D019 Co<sub>3</sub>Pt, (0001) slab, film thickness 8.2 Å by LDA (remark: doubtful: it includes the strain energy of another functional's geometry) => E<sub>surf</sub> 2.56 J/m2
karelianite (O<sub>3</sub>V<sub>2</sub>), Mg-for-vanadium substitution, doped with 6.25% magnesium by r2SCAN => D(E) averaged from about 0.4 eV below to about 0.4 eV above E<sub>F</sub> 0.431 states/eV per atom, spin polarisation in the vicinity of the Fermi level 99.31 %, net spin magnetic moment per cell 29 Bohr magnetons, maximum local spin moment 1.691 Bohr magnetons
Ca<sub>2</sub>N<sub>3</sub>PSnZr (Pm, No. 6) by MACE-MPA-0 (machine-learned potential) => v<sub>t</sub> (polycrystal) 3.315 km/s, θ<sub>D</sub> from elastic constants 438.3 K
Al<sub>3</sub>Co<sub>2</sub>Ti (P4/mmm, No. 123), (110) slab, film thickness 6.0 Å by PBEsol => work function φ 4.57 eV
NSnY<sub>2</sub> (R-3m, No. 166), (11-20) slab, film thickness 7.0 Å by LDA => D(E) averaged from about 0.2 eV below to about 0.2 eV above E<sub>F</sub> 0.609 states/eV per atom
Bi<sub>4</sub>BrCa<sub>4</sub>Cl<sub>2</sub>IO<sub>8</sub> (Cm, No. 8) by HSE06 => mass density 5.764 g/cm^3, mean nearest-neighbor separation 2.422 Å, a-axis lattice constant 11.37 Å, lattice constant b 11.16 Å, c 6.762 Å, cell angle beta (conventional cell) 109.6 °
O<sub>6</sub>Rh<sub>2</sub>Sr (P-31m, No. 162), Pt-for-Rh substitution, substitution level 1/6 by MS-B86bl => D(E) averaged from about 0.4 eV below to about 0.4 eV above E<sub>F</sub> 0.602 states/eV per atom, spin polarisation in the vicinity of the Fermi level -3.84 %, net spin magnetic moment per cell 7.016 Bohr magnetons, maximum local spin moment 0.681 Bohr magnetons
chalcopyrite CdSnP2 (I-42d), Te substituting for P, 1 in 16 by HSE06 => calculated widest gap in the density of states around E<sub>F</sub> 0.967 eV, calculated energy gap between occupied and unoccupied states 0.000 eV; vs experiment: undoped CdSnP2 (I-42d): band gap = 1.17 eV
Nb<sub>3</sub>V<sub>2</sub>W<sub>3</sub> (Cmmm, No. 65) by PBEsol => volume 15.7 Å³/atom
AgAl<sub>3</sub>Ga<sub>4</sub> (P-1, No. 2), neutral vacancy on the Ga sublattice (12-fold site), 32-atom supercell, referenced to the pure elements by MS1 (remark: doubtful: it includes the strain energy of another functional's geometry) => E<sub>f</sub> 0.28 eV
NiPd<sub>2</sub>Sc (P4/mmm, No. 123) by PBEsol => c<sub>13</sub> 133.9 GPa, c<sub>33</sub> 233.0 GPa, c<sub>44</sub> 93.45 GPa, maximum local spin moment 0.253 Bohr magnetons, ν (Hill average) 0.305
SeSr<sub>6</sub>Te<sub>5</sub> (C2/m, No. 12), (010) slab, film thickness 6.9 Å by HSE06 => electron affinity 2.60 eV
Cu<sub>6</sub>NiPt<sub>5</sub> (Immm, No. 71), (001) slab, film thickness 5.7 Å by PBEsol => E<sub>surf</sub> 2.07 J/m2
Ge<sub>6</sub>Ir<sub>4</sub>Y (I-42m, No. 121), (100) slab, film thickness 9.9 Å by rev-vdW-DF2 => D(E) averaged from about 0.2 eV below to about 0.2 eV above E<sub>F</sub> 0.419 states/eV per atom
S<sub>6</sub>TiZr<sub>2</sub> (P-3m1, No. 164), neutral Cu interstitial, 36-atom supercell, referenced to the pure elements by r2SCAN (remark: doubtful: it includes the strain energy of another functional's geometry) => E<sub>f</sub> 0.12 eV
AuPt<sub>5</sub>V<sub>4</sub> (P4/mmm, No. 123), (110) slab, film thickness 7.6 Å by vdW-DF3-opt2 => work function φ 5.17 eV